{"compound": "intermetallic Ru4AuAl5(110) surface", "space_group": "P4/mmm", "system": "4.3 Å thick film", "method": "DFT (LDA)", "density of states within about 0.2 eV of the Fermi level [states/eV per atom]": 1.147}
{"compound": "yttrium orthoaluminate", "space_group": "Pnma", "system": "Hg(Al) defect, 1-in-8 replacement", "method": "DD-RSH-CAM", "theoretical widest gap near the Fermi level [eV]": 4.400, "theoretical gap between filled and empty levels [eV]": 2.865, "net spin moment of the cell [μB]": 1, "largest spin moment on one atom [μB]": 0.284}
{"compound": "intermetallic ScZn2(11-20) surface", "space_group": "P6/mmm", "system": "8.6 Å thick film", "method": "hybrid DFT (HSE06)", "theoretical band gap [eV]": 0.0}
{"compound": "Cd3Zn2S3Se2(100) surface", "space_group": "Imm2", "system": "4.0 Å thick film", "method": "PET-MAD-S 1.6 (machine-learned potential)", "surface energy [J/m²]": 0.4}
{"compound": "In5As4Sb", "space_group": "Cm", "system": "neutral V(In) defect (next to 4 As), 30 atoms per supercell", "method": "hybrid DFT (HSE06)", "theoretical widest gap near the Fermi level [eV]": 0.253, "theoretical gap between filled and empty levels [eV]": 0.000}
{"compound": "Cs2SeCl6", "space_group": "Fm-3m", "method": "DFT-PBEsol", "volume [Å³ per atom]": 30, "lab value": "volume 30.00 Å³/atom (diffraction)"}
{"compound": "IrSiTe(100) surface", "space_group": "P2_1/c", "system": "17.3 Å thick film", "method": "DFT-PBEsol", "surface energy [J/m²]": 1.0}
{"compound": "stannite-type CZGSe", "system": "Li(Cu) defect, 1-in-8 replacement", "method": "DFT (r2SCAN)", "lattice constant a [Å]": 5.583, "lattice constant c [Å]": 11.24, "mean distance from the doped site to its 4 nearest neighbours [Å]": 2.462, "change in volume per atom [%]": 0.564}
{"compound": "Y4Zn3Al", "space_group": "Pmmm", "system": "Zr substituting for Y (next to 2 Al and 6 Zn), 1 in 16", "method": "DFT (r2SCAN)", "substitution energy [eV]": 0.5}
{"compound": "AlBN2", "space_group": "P3m1", "system": "Ge(B) defect, 1-in-9 replacement", "method": "DFT-PBEsol", "theoretical widest gap near the Fermi level [eV]": 1.950, "theoretical gap between filled and empty levels [eV]": 0.041}
{"compound": "Li2CaThTe4", "space_group": "P2/m", "system": "neutral Cu interstitial, 32-atom cell, from the pure elements", "method": "SCAN+rVV10", "remark": "doubtful: it includes the strain energy of another functional's geometry", "formation energy [eV]": 0.9}
{"compound": "rubidium silver mercury selenide RbAgHgSe2", "space_group": "I-4m2", "method": "PET-MAD-S 1.6 (machine-learned potential)", "shear modulus (Hill average) [GPa]": 8.80, "Young's modulus (Hill average) [GPa]": 23.63, "Poisson's ratio (Hill average)": 0.343, "longitudinal speed of sound in a polycrystal [km/s]": 2.363, "transverse speed of sound in a polycrystal [km/s]": 1.156, "elastic Debye temperature [K]": 127.6}
{"compound": "intermetallic Co2In3", "space_group": "P-3m1", "system": "Zn(Co) defect, 1-in-12 replacement", "method": "DFT (r2SCAN)", "remark": "doubtful: the cells may differ in a second way, such as a distortion that only some of them made, so their differences needn't come from the stated change", "density of states within about 0.4 eV of the Fermi level [states/eV per atom]": 0.474, "spin polarisation near the Fermi level [%]": -42.82, "net spin moment of the cell [μB]": 11.52, "largest spin moment on one atom [μB]": 1.667}
{"compound": "intermetallic NiAgCu4(11-20) surface", "space_group": "P-3m1", "system": "7.8 Å thick film", "method": "hybrid DFT (HSE06)", "theoretical band gap [eV]": 0.0}
{"compound": "tantalum titanium oxide TaTi5O12", "space_group": "C2/m", "system": "N(O) defect (site 2 of 5), 1-in-24 replacement", "method": "MACE-MPA-0 (machine-learned potential)", "substitution energy [eV]": 3.1}
{"compound": "MoSeTe", "system": "Bi substituting for Te in a sheet, 1 in 12", "method": "HSEsol", "theoretical widest gap near the Fermi level [eV]": 0.893, "net spin moment of the cell [μB]": 1, "largest spin moment on one atom [μB]": 0.390}
{"compound": "francium yttrium fluoride FrY2F7", "space_group": "Cmmm", "system": "neutral V(F) defect (site 1 of 3), 30 atoms per supercell", "method": "DFT (r2SCAN)", "net spin moment of the cell [μB]": 1, "largest spin moment on one atom [μB]": 0.056}
{"compound": "intermetallic ScCo2", "space_group": "Fd-3m", "system": "neutral V(Co) defect, 24 atoms per supercell", "method": "PBEsol+DMFT", "largest lasting moment of a d shell in the paramagnet [μB]": 0.391, "largest instantaneous moment of a d shell [μB]": 1.498}
{"compound": "intermetallic Mg3Ga(11-20) surface", "space_group": "P-6m2", "system": "9.5 Å thick film", "method": "DFT (r2SCAN)", "remark": "doubtful", "density of states within about 0.2 eV of the Fermi level [states/eV per atom]": 0.401}
{"compound": "magnesium zinc fluoride MgZn2F6", "space_group": "P-31m", "method": "hybrid DFT (HSE06)", "theoretical smallest direct gap [eV]": 7.371, "hole mass (harmonic mean over directions) [m_e]": 2.010}
{"compound": "dihafnium sulfide", "space_group": "P6_3/mmc", "system": "Co(Hf) defect, 1-in-16 replacement", "method": "hybrid DFT (HSE06)", "remark": "doubtful: it includes the strain energy of another functional's geometry", "substitution energy [eV]": 1.3}
{"compound": "intermetallic Sc4ZrNi5", "space_group": "P4/mmm", "method": "hybrid DFT (HSE06)", "density of states within about 0.2 eV of the Fermi level [states/eV per atom]": 0.553}
{"compound": "Ca6Sb5P", "space_group": "P31m", "method": "PET-OMat-S (machine-learned potential)", "bulk modulus [GPa]": 38}
{"compound": "Mg2Zn3Ga4", "space_group": "Fmmm", "system": "(110) surface, 8.8 Å film", "method": "HISS", "remark": "doubtful: the cells may differ in a second way, such as a distortion that only some of them made, so their differences needn't come from the stated change", "density of states within about 0.2 eV of the Fermi level [states/eV per atom]": 0.255}
{"compound": "ZrTiSe4", "space_group": "P2/m", "system": "N substituting for Se (next to 2 Ti and 1 Zr), 1 in 16", "method": "DFT (LDA)", "density of states within about 0.4 eV of the Fermi level [states/eV per atom]": 0.217}
{"compound": "γ-Sr2GeSe4", "system": "Cl(Se) defect (3-fold site), 1-in-16 replacement", "method": "vdW-DF2", "theoretical gap between filled and empty levels [eV]": 0.240}
{"compound": "MgPbSSe", "space_group": "P-6m2", "system": "(11-20) surface, 10.0 Å film", "method": "hybrid DFT (HSE06)", "theoretical band gap [eV]": 1.7}
{"compound": "intermetallic Ti2V4W3", "space_group": "P-3m1", "method": "DFT-PBEsol", "elastic constant C33 [GPa]": 278.2, "elastic constant C44 [GPa]": 72.01, "Poisson's ratio (Hill average)": 0.365, "longitudinal speed of sound in a polycrystal [km/s]": 5.257, "transverse speed of sound in a polycrystal [km/s]": 2.422, "elastic Debye temperature [K]": 333.5}
{"compound": "intermetallic Rh2Pd(0001) surface", "space_group": "P-3m1", "system": "6.6 Å thick film", "method": "DFT (r2SCAN)", "surface energy [J/m²]": 2.5}
{"compound": "potassium sodium iodide K2NaI3", "space_group": "Immm", "system": "(100)-oriented surface, 7.2 Å thick film", "method": "PBEsol+D3(BJ)", "remark": "doubtful: it includes the strain energy of another functional's geometry", "surface energy [J/m²]": 0.4}
{"compound": "intermetallic Y3Rh2NiIn3(10-10) surface", "space_group": "P-62m", "system": "12.8 Å thick film", "method": "PET-OMat-S (machine-learned potential)", "surface energy [J/m²]": 1.2}
{"compound": "KSb4F13", "space_group": "I-4", "system": "neutral V(Sb) defect, 36 atoms per supercell", "method": "DFT (LDA)", "net spin moment of the cell [μB]": 1, "largest spin moment on one atom [μB]": 0.588}